CaEu2Cu2O6 (C2/c): theory against experiment

Volume: calculated: r²SCAN 12.57 Å³/atom; r2SCAN+U 12.5 Å³/atom | measured: 12.38 Å³/atom (diffraction)